{"compound": "ordered In₀.₂Ga₀.₄Al₀.₄P", "space_group": "R3m, No. 160", "method": "GFN1-xTB (tight binding)", "c44 [GPa]": 31.10, "Poisson's ratio ν_H in the Hill approximation": 0.286, "H_V (empirical estimate) [GPa]": 5.311, "speed of sound (longitudinal, polycrystalline) [km/s]": 5.881, "transverse sound velocity v_t of the polycrystalline aggregate [km/s]": 3.219, "Debye temperature Θ_D from the average sound velocity [K]": 377.7}
{"compound": "YAl₂InN₄", "space_group": "P2/m, No. 10", "method": "PET-MAD-S 1.6 (machine-learned potential)", "G_Hill [GPa]": 128.4, "Young's modulus (Voigt–Reuss–Hill average) [GPa]": 319.1, "Poisson's ratio ν_H in the Hill approximation": 0.243, "speed of sound (longitudinal, polycrystalline) [km/s]": 7.931, "transverse sound velocity v_t of the polycrystalline aggregate [km/s]": 4.622, "Debye temperature Θ_D from the average sound velocity [K]": 689.8}
{"compound": "ordered CoRuGe₀.₅Si₁.₅", "space_group": "Pm, No. 6", "method": "PBE", "magnetization M [μ_B/atom]": 0.1}
{"compound": "corundum-type titanium(III) oxide", "system": "+2% biaxial strain in the (0001) plane", "method": "GFN1-xTB (tight binding)", "DOS within ~0.2 eV of E_F [states/eV per atom]": 1.833, "energy relative to the unstrained structure [meV/atom]": 6.378, "avg. in-plane stress (+ = tension) [GPa]": 5.104}
{"compound": "NiCu₂Sn", "space_group": "Pmmn, No. 59", "system": "on the lattice of AgCu2Sn", "method": "LDA", "theoretical band gap [eV]": 0.0}
{"compound": "α-tantalum", "measured": "volume = 18.01 Å³/atom (diffraction)", "method": "PBE", "V/N [A^3/atom]": 18}
{"compound": "ordered In₀.₅Ga₀.₅S", "space_group": "I222, No. 23", "method": "PBE", "E_f [eV per atom]": -0.4}
{"compound": "SnGeTe2", "space_group": "Cm", "system": "+1.5% biaxial strain in the (001) plane", "method": "PBE0", "theoretical smallest direct gap [eV]": 1.144}
{"compound": "La₂FeCoO₆", "space_group": "C2/c, No. 15", "method": "PET-OMat-S (machine-learned potential)", "K_0 [GPa]": 141}
{"compound": "LiAsO₃ (lithium metaarsenate)", "space_group": "R3̄c, No. 167", "system": "+1.5% biaxial strain in the (0001) plane", "method": "PBEsol", "energy relative to the unstrained structure [meV/atom]": 1.724, "avg. in-plane stress (+ = tension) [GPa]": 2.081}
{"compound": "CaGa₂SnO₆", "space_group": "R3̄, No. 148", "system": "at 3 GPa", "method": "PET-OMat-S (machine-learned potential)", "V/N [A^3/atom]": 13}
{"compound": "ordered Mo₀.₅W₀.₅S₀.₅Se₁.₅", "space_group": "P3m1, No. 156", "method": "PBE", "remark": "doubtful: it includes the strain energy of another functional's geometry", "E_f [eV per atom]": -0.7}
{"compound": "Ga₃Al₃P₅As", "space_group": "P3m1, No. 156", "method": "HSE06@PBE", "theoretical band gap [eV]": 2.0}
{"compound": "Ti₂W₂MoS₁₀", "system": "nanosheet", "method": "PBEsol", "E_f [eV per atom]": -1.0}
{"compound": "V₃Hf₂Ta₃C₈", "space_group": "Pm, No. 6", "system": "+3% biaxial strain in the (100) plane", "method": "r2SCAN+rVV10", "DOS within ~0.4 eV of E_F [states/eV per atom]": 0.472}
{"compound": "SnSSe", "space_group": "P2/m, No. 10", "system": "+3% uniaxial strain along [001], other dimensions held", "method": "PBE+D3(BJ)", "remark": "doubtful", "ε(0)": 19}